We ran PET-MAD-S 1.6 (machine-learned potential) on hexagonal AlNbCN (#187) and found that its B_0 is 242 GPa.
We ran PET-OMat-S (machine-learned potential) on rock-salt YTe (Fm-3m) and found that its B_0 is 60 GPa. In the lab, YTe (Fm-3m) shows a bulk modulus of 67 GPa (powder, high-pressure energy-dispersive XRD).
When cubic LiZrIrSi (#216) is calculated with PBEsol, the B_0 is 172 GPa.
We ran SevenNet-0 (machine-learned potential) on tetragonal SrTe₃ (#113) (remark: doubtful) and found that its B_0 is 29 GPa.
We ran rVV10 on C14H4Br6N4 (P-1) and found that its B_0 is 17 GPa.
When rhombohedral SrCa₃MgIn₃ (#166) (R3̄m-ordered, unlike-pair fraction 50%) is calculated with SevenNet-0 (machine-learned potential), the B_0 is 31 GPa.
When rhombohedral LiRuSi₂O₆ (#146) is calculated with CHGNet 0.3.0 (machine-learned potential), the B_0 is 211 GPa.
When triclinic Hf₃ZrO₈ (#2) is calculated with SevenNet-0+D3(BJ) (machine-learned potential), the B_0 is 193 GPa.
When orthorhombic Au₂Cu₂SnBi (#63) is calculated with PET-OMat-S (machine-learned potential), the B_0 is 89 GPa.
We ran r2SCAN on L12 Ni₃Sn (#221) and found that its B_0 is 186 GPa.
When hexagonal RhCu₆Pt (#187) is calculated with HSE06, the B_0 is 160 GPa.
When V3Cr4Si (Pmmm) is calculated with MACE-MPA-0 (machine-learned potential), the B_0 is 221 GPa.
We ran MEAM (force field) on orthorhombic MnFe₃Ni₈ (#69) and found that its B_0 is 179 GPa.
When Pd2NiIn (P4/mmm) (on the lattice of Pd2AuIn) is calculated with r2SCAN (remark: doubtful: the run may have ended in a false, metastable or unconverged electronic or spin state), the B_0 is 77 GPa.
When Cs4HClBr2 (P2/m) is calculated with PET-OMAD-S (machine-learned potential), the B_0 is 12 GPa.
When trigonal WInO₄ (#164) is calculated with PET-OMat-S (machine-learned potential), the B_0 is 30 GPa.
We ran PBEsol on Pt3Ag5 (Cmmm) and found that its B_0 is 169 GPa.
We ran optB88-vdW on cubic CrMo₃ (#225) (pressurized to 5 GPa) and found that its B_0 is 275 GPa.
When monoclinic BiO₂ (dibismuth tetroxide) (#15) is calculated with PBEsol, the B_0 is 87 GPa.
When tetragonal NaAlTiSe₄ (#82) is calculated with SevenNet-l3i5+D3(BJ) (machine-learned potential), the B_0 is 20 GPa.
When HfZrSeS5 (Pm) is calculated with r²SCAN+D3(BJ), the B_0 is 42 GPa.
We ran PBEsol on orthorhombic MgLa₃O (#47) and found that its B_0 is 47 GPa.
We ran PET-MAD-S 1.6 (machine-learned potential) on Y4Li4Se3STe4 (Pm) and found that its B_0 is 48 GPa.
When tetragonal ZnAl₂O₄ (zinc aluminate) (#111) (lattice fixed to that of CdAl₂O₄) is calculated with PBEsol, the B_0 is 77 GPa. Measurements on unstrained ZnAl2O4 (normal spinel, Fd-3m) find a bulk modulus of 202 GPa (powder).
We ran PET-OMAD-S (machine-learned potential) on trigonal Tl₂S (dithallium sulfide) (#164) (lattice fixed to that of Tl₂Se) (remark: doubtful: a control may not isolate what it is meant to, or may not be quite as described) and found that its B_0 is 14 GPa.
When trigonal RbNiO₆I (#149) is calculated with r2SCAN, the B_0 is 61 GPa.
We ran r2SCAN on Ti (Fm-3m) and found that its B_0 is 112 GPa. As measured, Ti (P63/mmc) has a bulk modulus of 108 GPa (polycrystal, annealed, commercial purity).
When rhombohedral Ga₄AlN₂P₃ (#160) is calculated with PET-OMat-S (machine-learned potential), the B_0 is 96 GPa.
We ran PBEsol on monoclinic ScCr₅ (#12) and found that its B_0 is 199 GPa.
We ran PBEsol on MgCuGaTe3 (Cm) and found that its B_0 is 48 GPa.
We ran WC on tetragonal RuCuAl₂ (#123) and found that its B_0 is 168 GPa.
When W3Ru4Ti (I4/mmm) (on the lattice of Nb3Ru4Ti) is calculated with PBEsol, the B_0 is 249 GPa.